{"compound": "Mg2ZnC3N6", "space_group": "C2/m, monoclinic", "system": "4 GPa", "method": "PBEsol", "mean atomic volume [A^3/atom]": 10.3}
{"compound": "silver thioaluminate", "space_group": "P3m1, trigonal", "method": "vdW-DF3-opt2", "mean atomic volume [A^3/atom]": 18.3, "expt.": "volume 18.14 Å³/atom (diffraction)"}
{"compound": "BaGa2Te4", "space_group": "P4/nbm, tetragonal", "method": "LDA", "mean atomic volume [A^3/atom]": 32.4}
{"compound": "MoPdNi2Ge2", "space_group": "P4mm, tetragonal", "system": "-1.5% axial strain in the [001] direction", "method": "HSE06", "mean atomic volume [A^3/atom]": 13.4}